Calculated properties

We ran hybrid DFT (HSE06) on La2NiZnSi2 in Pmm2 and found that its average DOS within approximately ±0.2 eV of the Fermi level is 0.464 states/eV per atom.

We ran DFT-PBEsol on NaAgAsCl₆ in C2, No. 5 and found that its V/N is 25 Å³/atom.

We ran rev-vdW-DF2 on YCo₂SiP in I4mm, No. 107 and found that its average DOS within approximately ±0.2 eV of the Fermi level is 0.712 states/eV per atom, its spin polarisation of the electronic states near the Fermi level is 27.11 % and its maximum local spin moment is 0.300 μB.

We ran DFT-PBEsol on NaSr2RbCl6 in R3 (remark: doubtful) and found that its hole effective mass mh* harmonically averaged over directions is 4.080 m0.

When barium yttrium oxide in Cmcm, No. 63 is calculated with SCAN+rVV10, the calculated E_gap is 3.4 eV.

When Ge₆SiC in P3m1, No. 156 (+1.5% biaxial strain in the (0001) plane) is calculated with DFT (LDA), the V/N is 19 Å³/atom.

When InGa2AlSb4 in Amm2 is calculated with DFT (r2SCAN), the ΔEf is -0.2 eV/atom.

When ScAs₃S₆ in R3m, No. 160 is calculated with PET-OMAD-S+D3(BJ) (machine-learned potential) (remark: without LO-TO splitting), the maximum zone-center phonon frequency (no LO-TO splitting) is 382 cm^-1.

We ran hybrid DFT (HSE06) on scandium oxide in P6₃/mmc, No. 194 and found that its ΔEf is -3.6 eV/atom. When Sc2O3 (Ia-3) is measured, the formation enthalpy is -1870 kJ/mol.

We ran PET-MAD-S 1.6 (machine-learned potential) on Hf₄PdGa in I422, No. 97 and found that its V/N is 20 Å³/atom.

When BaPbTe₂ in R3̄m, No. 166 is calculated with PET-OMat-S (machine-learned potential) (remark: without LO-TO splitting), the maximum zone-center phonon frequency (no LO-TO splitting) is 99 cm^-1.

When Zr₃CoZn₂ in P4/mmm, No. 123 is calculated with hybrid DFT (HSE06) (remark: not the ground state; doubtful), the V/N is 18 Å³/atom.

We ran DFT (LDA) on Pd₂AgSn in Fm3̄m, No. 225 (remark: doubtful: it includes the strain energy of another functional's geometry) and found that its ΔEf is -0.4 eV/atom.

When Sn₂AlNbO₆ in Pmm2, No. 25 is calculated with DFT (r2SCAN), the calculated smallest valence-to-conduction band gap at the same k-point is 1.371 eV.

When Ni3In in P63/mmc is calculated with MACE-MPA-0 (machine-learned potential), the ΔEf is -0.1 eV/atom. In experiments on it, the formation enthalpy is -47.1 kJ/mol (at 298 K).

We ran DFT (r2SCAN) on Ca₂LaNbO₆ in R3, No. 146 (at 4 GPa) and found that its lowest ω_opt(Γ) (< 0 if imaginary) is 136.7 cm^-1, its average high-frequency dielectric constant is 4.191, its directionally averaged long-wavelength refractive index is 2.047 and its ne − no is -0.054.

When beta-MoGe2 in I4/mmm (+3% shear strain between [001] and [100]) is calculated with PET-MAD-S 1.6 (machine-learned potential), the lowest ω_opt(Γ) (< 0 if imaginary) is 178.0 cm^-1.

When BaCaPdO₄ in P2/m, No. 10 is calculated with DFT (LDA), the shear modulus (VRH average) is 46.99 GPa, the Young's modulus E in the Hill approximation is 122.5 GPa, the maximum zone-centre vibrational frequency of the computational cell is 520.3 cm^-1, the excess enthalpy over a mechanical mixture of Cmmm Ba₂PdO₄ and Cmmm Ca₂PdO₄ is -6.215 meV/atom, the Poisson's ratio from the Hill-averaged bulk and shear moduli is 0.303 and the isotropic aggregate VP is 5.649 km s⁻¹.

When PbGe₃ in R3m, No. 160 is calculated with DFT (r2SCAN), the ΔEf is 0.2 eV/atom.

We ran r2SCAN+D3(BJ) on Mg₂HgZn₂Se₅ in R3m, No. 160 (remark: doubtful: it includes the strain energy of another functional's geometry) and found that its ΔEf is -0.9 eV/atom.

We ran DFT-PBEsol on Cd₆S₅Te in P3m1, No. 156 and found that its bulk elastic modulus is 56 GPa.

When Hf₄IrAu in P4/mmm, No. 123 (+1% uniaxial strain along [001]) is calculated with DFT (LDA), the V/N is 19 Å³/atom.

We ran DFT (r2SCAN) on Mg₂CdZnTe₄ in Pmm2, No. 25 and found that its static dielectric constant is 9.

We ran r2SCAN+D3(BJ)-ATM+SOC on silver tetrachloroaurate in C2/c, No. 15 (+2% biaxial strain in the (001) plane) and found that its V/N is 25 Å³/atom. In experiments on unstrained AgAuCl4 (C2/c), the volume is 24.88 Å³/atom (diffraction).